Computed values

| formula | symmetry | case | method | remark | result | measured |
|---|---|---|---|---|---|---|
| AgAl₃As₂Se₂ | No. 115 | point defect C(As) | hybrid DFT (HSE06) | - | transition level above valence band (0/-1) 0.14 eV; transition level below conduction band (0/-1) 1.92 eV | - |
| Hg₂BeTe₃ | No. 36 | - | r2SCAN+rVV10 | - | nearest neighbours (Be–Te) 2.43 Å; nearest neighbours (Hg–Te) 2.82 Å | - |
| NiB4O7 | Cmcm | - | r2SCAN+U | - | formation energy -2.41 eV/atom | - |
| Na₂Te₂O₅ | No. 15 | point defect Sb(Te), site 8f at 0.19 0.41 0.45, in the growth that favours it most | r2SCAN with HSE06 band edges | - | formation energy with Fermi level at valence band top (charge +1) 1.40 eV; formation energy with Fermi level at valence band top (charge 0) 1.69 eV; formation energy with Fermi level at valence band top (charge -1) 3.16 eV | - |
| CuAl₀.₂₅In₀.₇₅Se₂ | No. 122 | randomly mixed alloy | hybrid DFT (HSE06) | - | computed band gap with spin-orbit coupling 1.02 eV; computed gap bowing 0.38 eV | CuAl0.25In0.75Se2 (alloy, I-42d): band gap 1.2 eV (film, optical transmission) |
| Ba₃Pd₂Sb₄(001) slab | No. 12 | Sb-terminated, with Ba beneath | r2SCAN+rVV10 | - | tensile surface stress averaged over directions 0.7 N/m | - |
| m-ZrO₂ | - | Ca(Zr)-V(O) complex | hybrid DFT (HSE06) | the host may rearrange around Ca_Zr–v_O(+2); a lower state of Ca_Zr–v_O(+2) may be missing; the host may rearrange around Ca_Zr(0) | binding energy (positive if they attract) (Fermi level at the host's own trapped hole's level) 0.86 eV | - |
| Gd₂Ti₂O₇(010) slab | No. 12 | Gd-terminated, with 2 O beneath | DFT (r2SCAN) | - | surface energy 1.23 J/m2 | - |
| MgB₄ | No. 62 | point defect V(Mg), in the growth that favours it most | r2SCAN with HSE06 band edges | further charges may be stable | formation energy with Fermi level in mid gap 0.31 eV | - |
| Sr₂Mn₃(HPO₄)₂(PO₄)₂(100) slab | No. 14 | O-terminated, with Sr beneath | r2SCAN+U | - | empty surface states below conduction bottom 0.16 eV; tensile surface stress averaged over directions 1.4 N/m | - |
| Cd2SnSiAs4 | I-4 | (001) surface, ending in half a plane of CdSn over 2 As | r2SCAN+rVV10 | - | mean surface energy 0.97 J/m²; mean tensile surface stress averaged over directions 1.6 N/m | - |
| C6H7NO2S | Pc | H vacancy, site 2a at 0.93 0.14 0.53 | hybrid DFT (HSE06) | - | transition level above valence band (+1/0) 0.07 eV; transition level below conduction band (+1/0) 4.85 eV; transition level above valence band (0/-1) 3.60 eV; transition level below conduction band (0/-1) 1.33 eV | - |